First-principles data

DFT (PBEsol) gives Mn in Fm-3m a compression modulus of 311 GPa. When Mn (I-43m) is measured, the bulk modulus is 131 GPa (powder, X-ray diffraction in a diamond anvil cell to 42 GPa).